Calculated properties

rhombohedral Na2NbBiO6 [R-3, #148] was studied in MACE-MPA-0 (machine-learned potential) (remark: without LO-TO splitting), where its highest optical phonon frequency at Γ equals 761 cm-1.
tetragonal Pb2HfTiO6 [P4mm, #99] (+1.5% equibiaxial strain in (100)) was studied in PBE (remark: without LO-TO splitting), where its highest optical phonon frequency at Γ equals 734 cm-1.
Within GFN1-xTB (tight binding), a two-dimensional structure of WSSe (under an in-plane biaxial strain of +2%) (remark: without LO-TO splitting) is found to have a highest optical phonon frequency at Γ of 412 cm-1.
wurtzite AlAs [P63mc] (+2% biaxial strain in the (0001) plane) was studied in PBE (remark: without LO-TO splitting), where its highest optical phonon frequency at Γ equals 341 cm-1. As measured, unstrained AlAs (zinc blende, F-43m) has a highest zone-centre phonon of 363 cm⁻¹ (Raman).
Within MACE-MPA-0 (machine-learned potential), orthorhombic WMo [Cmmm, #65] (+0.5% [001] uniaxial strain) (remark: without LO-TO splitting) is found to have a highest optical phonon frequency at Γ of 227 cm-1.
trigonal HfSiCSn [P3m1, #156] was studied in MACE-MPA-0 (machine-learned potential) (remark: without LO-TO splitting), where its highest optical phonon frequency at Γ equals 713 cm-1.
Within LDA, trigonal WRu2 [P-3m1, #164] (in the unit cell of WMo2) (remark: without LO-TO splitting) is found to have a highest optical phonon frequency at Γ of 202 cm-1.
orthorhombic strontium chloride [Pnnm, #58] (in the unit cell of CaCl2) was studied in r2SCAN (remark: without LO-TO splitting), where its highest optical phonon frequency at Γ equals 264 cm-1.
trigonal Cd6S3Te2Se [P31m, #157] was studied in Stillinger-Weber (force field) (remark: without LO-TO splitting), where its highest optical phonon frequency at Γ equals 353 cm-1.
Within PBEsol, hexagonal In2GaAlS6 [P-6m2, #187] (P = 1 GPa) (remark: without LO-TO splitting) is found to have a highest optical phonon frequency at Γ of 452 cm-1.
titanium nitride (+1.5% equibiaxial strain in (110)) was studied in MEAM (force field) (remark: without LO-TO splitting), where its highest optical phonon frequency at Γ equals 543 cm-1.
rhombohedral carbon [R-3m, #166] (+1.6% equibiaxial strain in (0001)) was studied in GFN1-xTB (tight binding) (remark: without LO-TO splitting), where its highest optical phonon frequency at Γ equals 1405 cm-1. When unstrained C (diamond, Fd-3m) is measured, the highest zone-centre phonon is 1332 cm⁻¹ (single crystal, T2g, Raman).
Within PBEsol, Ge3Si [P63mc] (-0.8% biaxial strain in the (0001) plane) (remark: without LO-TO splitting) is found to have a highest optical phonon frequency at Γ of 403 cm-1.
Within PBEsol, rhombohedral antimony arsenide [R3m, #160] (shear strain of +4.5% between the [11-20] and [0001] directions) (remark: without LO-TO splitting) is found to have a highest optical phonon frequency at Γ of 169 cm-1.
Within PBEsol, orthorhombic MgHg2ZnSe4 [Pmm2, #25] (remark: without LO-TO splitting) is found to have a highest optical phonon frequency at Γ of 298 cm-1.
Within PBEsol, BaAl2B2O7 [R32] (-3% biaxial strain in the (0001) plane) (remark: without LO-TO splitting) is found to have a highest optical phonon frequency at Γ of 1299 cm-1.
Within PBEsol, cubic MnPtP [F-43m, #216] (remark: without LO-TO splitting) is found to have a highest optical phonon frequency at Γ of 229 cm-1.
Within PW91, wurtzite copper(I) chloride (-0.5% equibiaxial strain in (0001)) (remark: without LO-TO splitting) is found to have a highest optical phonon frequency at Γ of 247 cm-1. In the lab, unstrained CuCl (F-43m) shows a highest zone-centre phonon of 173 cm⁻¹ (single crystal, 80 K, Raman).
Within GFN1-xTB (tight binding), triclinic Mo6PbSe4S4 [P-1, #2] (remark: without LO-TO splitting) is found to have a highest optical phonon frequency at Γ of 346 cm-1.
Within SevenNet-l3i5 (machine-learned potential), hexagonal MgSn4O5 [P63mc, #186] (remark: doubtful: it relaxed to a cell whose proportions differ from the given one's by over 8%; without LO-TO splitting) is found to have a highest optical phonon frequency at Γ of 547 cm-1.
Within r2SCAN, c-Zr3N4 [I-43d] (remark: without LO-TO splitting) is found to have a highest optical phonon frequency at Γ of 675 cm-1.
Within RPBE, rock-salt InN [Fm-3m] (+1.5% biaxial strain in the (001) plane, other dimensions held) (remark: without LO-TO splitting) is found to have a highest optical phonon frequency at Γ of 249 cm-1. As measured, InN (F-43m) has a highest zone-centre phonon of 457 cm⁻¹ (film, Raman scattering).
Within MACE-MPA-0 (machine-learned potential), rock-salt hafnium nitride (+2.25% biaxial strain parallel to (001), zero out-of-plane strain) (remark: without LO-TO splitting) is found to have a highest optical phonon frequency at Γ of 380 cm-1.
rhombohedral GaBP2 [R3m, #160] (+0.5% [0001] uniaxial strain) was studied in MACE-MPA-0 (machine-learned potential) (remark: without LO-TO splitting), where its highest optical phonon frequency at Γ equals 545 cm-1.